Within HISS, In7 Te10 (space group R32, no. 155) is found to have a calculated widest gap in the density of states around EF of 2.023 eV and a calculated energy separation between the highest filled and lowest empty states of 2.023 eV.
Neutral interstitial oxygen (O_i) in ordered Ga0.75Al0.25N (space group Fmm2, no. 42) (32-atom cell) was studied in DD-RSH-CAM, where its calculated widest gap in the density of states around EF equals 3.991 eV and its calculated energy separation between the highest filled and lowest empty states equals 3.991 eV. When Ga0.75Al0.25N (alloy) is measured, the optical gap is 4.2 eV (film, nanostructure, 10 K, approximate absorption edge, waveguide layer in GaN quantum dot heterostructure, photoluminescence excitation).
Within GGA-PBEsol, rhenium replacing germanium (Re_Ge) in Ag2 Ge1 S3 (space group Cmc2_1, no. 36) (16.7% Re) (remark: doubtful: the moment doesn't fit the electron count, so bands are partly filled on this k-mesh) is found to have a calculated widest gap in the density of states around EF of 0.225 eV and a calculated energy separation between the highest filled and lowest empty states of 0.000 eV. In experiments on undoped Ag2 Ge1 S3 (Cmc21), the band gap is 1.98 eV (optical absorption edge).
Neutral potassium on the thallium site (K_Tl) in Cl3 K2 Tl1 (space group Immm, no. 71) (30-atom cell) was studied in HSE06 hybrid DFT, where its calculated widest gap in the density of states around EF equals 5.163 eV and its calculated energy separation between the highest filled and lowest empty states equals 5.163 eV.
Within GW (G0W0 from r²SCAN), neutral interstitial titanium (Ti_i) in In2 O5 Ti1 (space group Cmcm, no. 63) (32-atom cell) is found to have a calculated widest gap in the density of states around EF of 1.438 eV and a calculated energy separation between the highest filled and lowest empty states of 0.815 eV.
Palladium replacing aluminum (Pd_Al) in 2H-CuAlO2 (1 in 8) was studied in M06-2X (remark: doubtful: the run may have ended in a false, metastable or unconverged electronic or spin state), where its calculated widest gap in the density of states around EF equals 1.572 eV, its calculated energy separation between the highest filled and lowest empty states equals 0.000 eV, its M_tot per cell equals 0.500 μ_B and its maximum local spin moment equals 0.439 μ_B.
Within HSEsol, Mn substituting for Cu in Cu2Al2S3Se (space group C2) (1 in 8) (remark: doubtful: the moment doesn't fit the electron count, so bands are partly filled on this k-mesh) is found to have a calculated widest gap in the density of states around EF of 2.392 eV, a calculated energy separation between the highest filled and lowest empty states of 0.000 eV, a M_tot per cell of 4.5 μ_B and a maximum local spin moment of 4.249 μ_B.
Neutral interstitial indium (In_i) in Cd1 Cl6 In1 Ti1 (space group P312, no. 149) (27-atom cell) was studied in r2SCAN meta-GGA, where its calculated widest gap in the density of states around EF equals 1.169 eV and its calculated energy separation between the highest filled and lowest empty states equals 0.000 eV.
ordered Cu2ZnSiTe0.5Se3.5 (space group P1, no. 1) (far pair) was studied in PBEsol+D3(BJ), where its calculated widest gap in the density of states around EF equals 0.475 eV and its calculated energy separation between the highest filled and lowest empty states equals 0.475 eV.
Ge5 Sn1 Te6 (space group Cm, no. 8) was studied in WC, where its calculated widest gap in the density of states around EF equals 0.435 eV and its calculated energy separation between the highest filled and lowest empty states equals 0.435 eV.
Within HSE06 hybrid DFT, lead replacing scandium (Pb_Sc) (site 2 of 2) in Al1 In2 N7 Sc4 (space group C2/m, no. 12) (1 in 8) is found to have a calculated widest gap in the density of states around EF of 1.247 eV and a calculated energy separation between the highest filled and lowest empty states of 0.000 eV.
Within OFR2, a neutral Ag-on-Y antisite in SrYAgSTe2 (space group Cmcm) (36-atom cell) is found to have a calculated widest gap in the density of states around EF of 1.011 eV and a calculated energy separation between the highest filled and lowest empty states of 0.000 eV.
Within r²SCAN+D3(BJ)-ATM, Al substituting for In (next to 2 S and 2 Se) in AgIn5S4Se4 (space group P-42m) (1 in 10) is found to have a calculated widest gap in the density of states around EF of 0.677 eV and a calculated energy separation between the highest filled and lowest empty states of 0.677 eV.
Cerium replacing molybdenum (Ce_Mo) in tetragonal SrMoO4 (1 in 4) was studied in GGA-PBEsol, where its calculated widest gap in the density of states around EF equals 2.374 eV and its calculated energy separation between the highest filled and lowest empty states equals 0.228 eV.
Antimony replacing bismuth (Sb_Bi) in Bi1 O4 Ta1 (space group Pnc2, no. 30) (1 in 4) was studied in HSE06 hybrid DFT, where its calculated widest gap in the density of states around EF equals 4.017 eV and its calculated energy separation between the highest filled and lowest empty states equals 4.017 eV. Experimentally, undoped Bi1 O4 Ta1 (P-1) has a band gap of 3.06 eV (powder, UV-vis diffuse reflectance).
Within HSE06 hybrid DFT, Ru substituting for Si in Si (space group Ia-3) (1 in 64) (remark: doubtful: the k-mesh, or the interpolation on it, may be too coarse) is found to have a calculated widest gap in the density of states around EF of 0.297 eV and a calculated energy separation between the highest filled and lowest empty states of 0.297 eV. In the lab, undoped Si (Ia-3) shows a band gap of 0.03 eV (far-infrared transmission).